In2GaAlP4 [P3m1]
functional: PET-OMAD-S (machine-learned potential)
remark: without LO-TO splitting
highest Γ-point phonon frequency: 425 cm⁻¹

β-trisilicon tetranitride, -2% uniaxial strain along [0001]
functional: GFN1-xTB (tight binding)
volume: 11.2 A^3/atom
observed: unstrained Si3N4 (P63/m): volume 10.40 Å³/atom (295 K, diffraction)

In3Al4P7 [R3m, #160]
functional: DFT-r2SCAN
ρ: 3.502 g cm⁻³
average nearest-neighbor distance ⟨d_NN⟩: 2.403 Å
lattice parameter a: 3.999 Å
c lattice constant: 68.74 Å
average distance from the P site to its 4 nearest neighbors: 2.453 Å

NbIrCoAl [F-43m, #216]
functional: DFT-HSE06
remark: without LO-TO splitting
highest Γ-point phonon frequency: 301 cm⁻¹

TiS2 (titanium disulphide) [Pca21, #29]
functional: SCAN
remark: doubtful: it includes the strain energy of another functional's geometry
ΔH_f: -1.35 eV atom⁻¹
observed: TiS2 (hexagonal, P-3m1): formation enthalpy -1.406 eV/atom (298 K)

Si5C [P3m1, #156], at 4 GPa
functional: DFT-PBEsol
volume: 15.9 A^3/atom

TiNbGe4 [F222, #22]
functional: DFT-r2SCAN
ρ: 7.457 g cm⁻³
average nearest-neighbor distance ⟨d_NN⟩: 2.628 Å
lattice parameter a: 5.017 Å
b: 8.681 Å
c lattice constant: 8.820 Å
average distance from the Nb site to its 10 nearest neighbors: 2.800 Å

CdSe (cadmium(II) selenide) [P42/mnm, #136]
functional: DFT-r2SCAN
C11: 43.75 GPa
C12: 49.55 GPa
C13: 42.43 GPa
C33: 83.01 GPa
C44: 11.37 GPa